crystal; symmetry; functional; atomic volume [Å^3/atom]; experimental value
Na3Mn2SbO6; C2/m; r²SCAN+U; 11.7; volume = 11.72 Å³/atom (298 K, diffraction)
WC-type ZrS; P-6m2; HSEsol; 17.2; ZrS (P4/nmm): volume = 19.88 Å³/atom (diffraction)
In2PS; P2/m; DFT-r2SCAN; 28.4; -
orthorhombic Pb3O4; -; r²SCAN+rVV10; 18.1; volume = 18.12 Å³/atom (5 K, diffraction)
As2Te3; P-3m1, no. 164; r²SCAN+D4; 28.7; As2Te3 (C2/m): volume = 28.47 Å³/atom (diffraction)
Li4ZnN2; R-3m, no. 166; DFT-HSE06; 10.2; -
Cs4PdSn4; C2/c, no. 15; DFT-PBE; 43.9; -
Y3Pt2Sn3; Cmcm, no. 63; DFT-r2SCAN; 23.4; -
CsAlF4; P-62m, no. 189; DFT-r2SCAN; 16.0; volume = 16.12 Å³/atom (diffraction)
LiAuSb; F-43m; DFT-r2SCAN; 21.1; -
perovskite HgMnO3; -; r²SCAN+U; 10.7; -
double perovskite Cs2NaInCl6; -; r²SCAN+rVV10; 28.6; -